Computed values

[DFT-r2SCAN] W, uniaxial [110] strain of +1.5%: theoretical energy gap = 0.00 eV [measured: unstrained W (Im-3m): band gap = 0 eV (a metal, no gap)]
[HLE17] K2Na2STe (P4mm): theoretical energy gap = 3.00 eV
[GAM] Pd2In2Sn (P-3m1): density of states within about 0.2 eV of the Fermi energy = 0.330 states/eV per atom
[PET-OMAD-S (machine-learned potential)] Tl2ZrCl4I2 (C2/m): highest zone-center phonon frequency of the computed cell = 304.6 cm-1
[HSE06+D3] Al2TeS4 (C2/m) (remark: without LO-TO splitting): maximum zone-center phonon frequency (no LO-TO splitting) = 550 cm-1
[DFT-PBEsol] Fr2CuAgO4 (Amm2) (remark: doubtful): hole eff. mass (directional harmonic avg.) = 2.818 mₑ
[DFT-PBEsol] Si4GeSn3 (Cmm2), under biaxial strain of +1.5% in the (001) plane: volume = 25.7 Å3/atom
[MS-PBEl] FePtRhGe (F-43m): heat of formation = -0.27 eV per atom
[PBEsol+D3(BJ)] BeCuGaS3 (Cm): theoretical minimum direct energy gap = 1.401 eV
[DFT-r2SCAN] GaN (R3m), under biaxial strain of +1.6% in the (0001) plane: lattice parameter a = 3.232 angstrom, cell length c = 38.65 angstrom, mass per unit volume = 5.964 g/cc, average nearest-neighbor distance = 1.953 angstrom, minimum first-shell coordination distance d_min of Ga = 1.952 angstrom, distance from Ga to its farthest first-shell neighbor = 1.968 angstrom [measured: unstrained GaN (wurtzite, P63mc): density = 6.1 g/cm³ (300 K)]
[DFT-r2SCAN] Nb2MoCo (P4/mmm), uniaxial [001] strain of +1.2% (remark: without LO-TO splitting): maximum zone-center phonon frequency (no LO-TO splitting) = 246 cm-1
[DFT-r2SCAN] CuHg2InTe4 (Cm): B0 = 42 GPa
[WC] NbO (Pm-3m), at 7.5 GPa: theoretical energy gap = 0.00 eV [measured: NbO (Pm-3m) at ambient pressure: band gap = 0 eV (a metal, no gap)]
[DFT-PBEsol] NbCo2 (Immm): net magnetization = 0.51 Bohr magnetons per atom
[DFT-HSE06] Sr2AuBiO6 (C2/m), under biaxial strain of -0.8% in the (010) plane: theoretical minimum direct energy gap = 3.081 eV
[revTPSS] Mg2Cd4SeSTe4 (Cm): conduction-band effective mass = 0.12 mₑ
[DFT (LDA)] YAl2Si2 (C2/m) (remark: doubtful: it includes the strain energy of another functional's geometry): heat of formation = -0.36 eV per atom
[DFT-PBEsol] Ag2PdSn (P4/mmm) (remark: doubtful: the cell and its end members may not have kept one structure): formation energy referenced to the Pm-3m phases of Pd3Sn and Ag3Sn = -0.828 meV/atom
[DFT-r2SCAN] Cd3S2Se (Cmc2_1): volume = 26.5 Å3/atom
[DFT-PBEsol] Sc2SbBi (P6_3/mmc), biaxially strained by +1.5% in the (0001) plane, cell otherwise fixed (remark: without LO-TO splitting): maximum zone-center phonon frequency (no LO-TO splitting) = 238 cm-1
[PET-OMat-S (machine-learned potential)] Hf2ZrN (C2): B0 = 140 GPa
[DFT-PBEsol] Ti3Bi (Pm-3n): lowest optical phonon frequency at Γ (imaginary shown as negative) = 65.72 cm-1
[DFT-HSE06] Heusler TiFe2Sn (Fm-3m), +1.8% shear strain between [001] and [110]: average nearest-neighbor distance = 2.559 angstrom, minimum first-shell coordination distance d_min of Fe = 2.556 angstrom, distance from Fe to its farthest first-shell neighbor = 2.610 angstrom
[r2SCAN+D3(BJ)] HfW2S6 (P-31m): density of states within about 0.2 eV of the Fermi energy = 0.451 states/eV per atom
[PET-OMat-S (machine-learned potential)] MgHg2ZnTe4 (P3m1), sheared by +3.38% between the [11-20] and [0001] axes: energy difference ΔE with respect to the unstrained lattice = 1.489 meV/atom, shear stress component = 0.406 GPa
[HISS] Cu2In (Cmcm), pressurized to 2 GPa: volume = 14.8 Å3/atom
[DFT-HSE06] FrPtO2 (Cmcm): volume = 26.4 Å3/atom
[PBEsol+D3] Tl2O2ClI (Pmm2), under biaxial strain of +2.4% in the (001) plane: density of states within about 0.2 eV of the Fermi energy = 0.138 states/eV per atom
[r2SCANh] LiLa2NbO6 (P2_1/c), sheared by +3% between the [001] and [010] axes: theoretical energy gap = 4.88 eV
[DFT-HSE06] Ga2Al2B3P7 (Imm2): heat of formation = -0.36 eV per atom
[DFT-PBEsol] IrNiSi4 (R-3m): heat of formation = -0.50 eV per atom
[DFT-r2SCAN] HgCd3S4 (R3m), at the lattice parameters of HgZn3S4 (remark: without LO-TO splitting): maximum zone-center phonon frequency (no LO-TO splitting) = 389 cm-1